HSE06 run on Rb3Sc3Te2Se4 [P-3m1] finished: calculated bandgap energy = 1.0 eV
r²SCAN+rVV10 run on RuSbI [P213], (100) surface plane finished: VBM depth below vacuum = 4.7 eV
a Pourbaix diagram (r²SCAN, with tabulated energies of ions and oxides) run on Zr2InC MAX phase [P63/mmc], pH: 7 finished: energy above the Pourbaix hull at pH = 7 and E = 1.23 V = 6.78 eV/atom, proportion of atoms other than O and H forming aqueous or gaseous species at 1.23 V and pH 7 = 25 %, V(O-containing solid products)/V(parent) at pH 7, E = 1.23 V = 1.8
r²SCAN run on Zr3Sn2ON [P2/m] finished: calculated bandgap energy = 0.0 eV
r²SCAN run on MgZrAs2 [R-3m], (10-17) surface finished: surface energy γ = 0.7 J/m2
r²SCAN+U+rVV10 run on CuMoO4 [C2/m] finished: V/N = 13 Å^3/atom; vs observed: CuMoO4 (P-1): volume 11.13 Å³/atom (diffraction)
r²SCAN run on Ti4Ag2SiC2 [P63/mmc], (0001) surface plane finished: surface energy γ = 0.8 J/m2
RPBE run on Na2TaW5N8 [P-6m2], (0001) surface finished: O adsorption energy (RPBE) = 1.35 eV
RPBE run on Ni3SnSb [P-6m2], (11-20) surface plane finished: H adsorption energy (RPBE) = -0.41 eV
HSE06 run on Ag2CdSiSe2S2 [C2] finished: calculated bandgap energy = 1.7 eV
HSE06 run on HoInS2 [R-3m] (remark: 4f levels left out) finished: calculated bandgap energy = 1.4 eV
GGA-PBEsol run on RbZr2OTe2 [P4/mmm] finished: V/N = 26 Å^3/atom
HSE06 run on CsY2CuSe4 [Cmcm], elements: metals (remark: another defect is cheaper) finished: ΔE for the lowest-energy site swap of two unlike atoms = 2.27 eV
r²SCAN run on Li17MnN6 [Pmm2] (remark: the magnetic order is undecided) finished: net magnetic moment μ = 0.2 μB per atom
r²SCAN run on Y2CuScO6 [P-1] finished: V/N = 12 Å^3/atom
r²SCAN+rVV10 run on K3TlTiO2F4 [Cm] finished: theoretical density = 4.34 g/cm³, energy relative to competing phases = 36 meV/atom, cohesive energy (E_coh) = 4.61 eV/atom
the study of adsorption in HSE06+D4 (starting from r²SCAN's structures) run on Gd3NiAlO7 [P63], (11-20) surface plane finished: adsorption energy ΔE_C calculated with HSE06+D4 = 5.11 eV, E_ads of H2O (HSE06+D4) = -1.50 eV, difference in adsorption energies (C minus H2O) at the HSE06-D4 level = 6.61 eV
r²SCAN run on Ba3SiO4 [I4/mcm], (001) surface plane finished: vacuum work function = 2.5 eV
r²SCAN+rVV10 run on Mg2In12Sn10PTe23 [Imm2] finished: V/N = 30 Å^3/atom
r²SCAN run on Ti6WN8 [Fm-3m] finished: shear modulus = 177 GPa, Young's modulus = 434 GPa
r²SCAN run on monoclinic Ni4B3, slab: large (remark: −1.15 eV and −1.49 eV on other faces) finished: E_ads(Cl) from r2SCAN = -1.46 eV
r²SCAN run on PdHg2 [P4/mmm] finished: formation enthalpy = -0.2 eV/atom
the study of a defect (r²SCAN, along one configuration coordinate) run on SrLa2TaS6Cl [P21], Ca_La center finished: room-temperature linewidth of the acceptor emission band = 0.43 eV, total Huang-Rhys (HR) factor of the defect centre = 26.3
r²SCAN run on InRuO4 [P21/c] finished: net magnetic moment μ = 0.0 μB per atom
r²SCAN run on CoNi2 [P63/mmc] finished: shear modulus = 96 GPa, Young's modulus = 251 GPa
r²SCAN run on Sc4GaN3 [P63/mmc] finished: shear modulus = 113 GPa, Young's modulus = 271 GPa
HSE06 run on Mn12Ge11O32(CO4) [P1] finished: theoretical density = 4.79 g/cm³, energy relative to competing phases = 37 meV/atom
r²SCAN run on CaNi2Zn3 [P6/mmm], (10-10) surface plane, no spin finished: surface energy γ = 1.3 J/m2
r²SCAN run on Ca2ScRu2 [I4/mmm] finished: theoretical density = 4.91 g/cm³, energy relative to competing phases = 193 meV/atom, cohesive energy (E_coh) = 4.21 eV/atom, N(EF) = 0.86 per eV per atom
r²SCAN run on LiSi2N3 [Cmc21] finished: formation enthalpy = -1.3 eV/atom
the study of a defect (r²SCAN, along one configuration coordinate) run on La2MgTeSe3 [Pnma], Ca on La's site finished: defect luminescence FWHM at 300 K = 0.37 eV, total Huang-Rhys (HR) factor of the defect centre = 22.7
r²SCAN run on U3Rh4P4 [Immm] finished: V/N = 16 Å^3/atom